DFT results

| crystal | symmetry | system | lab value | method | result |
|---|---|---|---|---|---|
| hexagonal Pd2Al | #194 | - | - | DFT (r2SCAN) | elastic constant C33 279.2 GPa; elastic constant C44 41.15 GPa; Poisson's ratio (Hill) 0.382; longitudinal wave velocity of the polycrystalline aggregate 5.077 km s⁻¹; transverse wave speed cT in a polycrystalline solid 2.222 km s⁻¹; elastic Debye temperature θD 306.4 K |
| Ba2PbS3 | P-3m1 | - | - | DFT (PBEsol) | elastic constant C33 73.35 GPa; elastic constant C44 38.72 GPa; Poisson's ratio (Hill) 0.279; longitudinal wave velocity of the polycrystalline aggregate 3.989 km s⁻¹; transverse wave speed cT in a polycrystalline solid 2.209 km s⁻¹; elastic Debye temperature θD 236.7 K |
| BaAu2Si | P63/mmc | - | - | DFT (r2SCAN) | elastic constant C33 92.18 GPa; elastic constant C44 20.07 GPa; Poisson's ratio (Hill) 0.343; longitudinal wave velocity of the polycrystalline aggregate 3.209 km s⁻¹; transverse wave speed cT in a polycrystalline solid 1.567 km s⁻¹; elastic Debye temperature θD 180.0 K |
| trigonal Cr4Mn2CAs | #164 | - | - | DFT (r2SCAN) | elastic constant C33 402.6 GPa; elastic constant C44 55.62 GPa; Poisson's ratio (Hill) 0.322; longitudinal wave velocity of the polycrystalline aggregate 6.432 km s⁻¹; transverse wave speed cT in a polycrystalline solid 3.298 km s⁻¹; elastic Debye temperature θD 490.4 K |
| GaS | P-3m1 | - | - | rev-vdW-DF2 | elastic constant C33 31.95 GPa; elastic constant C44 10.72 GPa; Poisson's ratio (Hill) 0.238 |
| RuIn3 | P42/mnm | - | Debye temperature 258 K (single crystal, calorimetric, specific heat) | DFT (PBEsol) | elastic constant C33 122.6 GPa; elastic constant C44 67.37 GPa; Poisson's ratio (Hill) 0.265; longitudinal wave velocity of the polycrystalline aggregate 4.479 km s⁻¹; transverse wave speed cT in a polycrystalline solid 2.532 km s⁻¹; elastic Debye temperature θD 299.0 K |
| rhombohedral SrIn2CdCl6 | #146 | - | - | DFT (PBEsol) | elastic constant C33 20.95 GPa; elastic constant C44 8.52 GPa; Poisson's ratio (Hill) 0.383; longitudinal wave velocity of the polycrystalline aggregate 2.962 km s⁻¹; transverse wave speed cT in a polycrystalline solid 1.290 km s⁻¹; elastic Debye temperature θD 140.1 K |
| Mg2Cd3S5 | I-4m2 | - | - | hybrid DFT (HSE06) | elastic constant C33 71.92 GPa; elastic constant C44 28.89 GPa; Poisson's ratio (Hill) 0.351; longitudinal wave velocity of the polycrystalline aggregate 4.785 km s⁻¹; transverse wave speed cT in a polycrystalline solid 2.292 km s⁻¹; elastic Debye temperature θD 264.8 K |
| trigonal Ta4Nb2C3 | #156 | - | - | DFT (r2SCAN) | elastic constant C33 505.3 GPa; elastic constant C44 120.1 GPa; Poisson's ratio (Hill) 0.275; longitudinal wave velocity of the polycrystalline aggregate 5.941 km s⁻¹; transverse wave speed cT in a polycrystalline solid 3.309 km s⁻¹; elastic Debye temperature θD 456.1 K |
| 2H-InAgO2 | - | - | - | DFT (r2SCAN) | elastic constant C33 320.6 GPa; elastic constant C44 9.77 GPa; Poisson's ratio (Hill) 0.385 |
| tetragonal Hf2Cu2SnSiAs2 | #115 | - | - | DFT (r2SCAN) | elastic constant C33 177.2 GPa; elastic constant C44 62.90 GPa; Poisson's ratio (Hill) 0.266; longitudinal wave velocity of the polycrystalline aggregate 4.787 km s⁻¹; transverse wave speed cT in a polycrystalline solid 2.704 km s⁻¹; elastic Debye temperature θD 348.4 K |
| rhombohedral LaFAt2 | #160 | - | - | HSE06+D3 | elastic constant C33 14.51 GPa; elastic constant C44 2.99 GPa; Poisson's ratio (Hill) 0.286 |
| tetragonal Cr4AlGa | #129 | - | - | DFT (PBEsol) | elastic constant C33 301.9 GPa; elastic constant C44 96.04 GPa; Poisson's ratio (Hill) 0.281; longitudinal wave velocity of the polycrystalline aggregate 7.063 km s⁻¹; transverse wave speed cT in a polycrystalline solid 3.901 km s⁻¹; elastic Debye temperature θD 563.0 K |
| trigonal MgIn2S3 | #164 | fixed MgY2S3 cell | - | DFT (r2SCAN) | elastic constant C33 121.7 GPa; elastic constant C44 35.33 GPa; Poisson's ratio (Hill) 0.326; longitudinal wave velocity of the polycrystalline aggregate 5.026 km s⁻¹; transverse wave speed cT in a polycrystalline solid 2.552 km s⁻¹; elastic Debye temperature θD 313.0 K |
| tetragonal Ni3Ga | #139 | - | - | DFT (r2SCAN) | elastic constant C33 233.3 GPa; elastic constant C44 129.8 GPa; Poisson's ratio (Hill) 0.343; longitudinal wave velocity of the polycrystalline aggregate 5.714 km s⁻¹; transverse wave speed cT in a polycrystalline solid 2.792 km s⁻¹; elastic Debye temperature θD 419.1 K |
| tetragonal Ba2IrHgN | #123 | - | - | DFT-LDA | elastic constant C33 333.1 GPa; elastic constant C44 24.69 GPa; Poisson's ratio (Hill) 0.308; longitudinal wave velocity of the polycrystalline aggregate 3.557 km s⁻¹; transverse wave speed cT in a polycrystalline solid 1.872 km s⁻¹; elastic Debye temperature θD 215.4 K |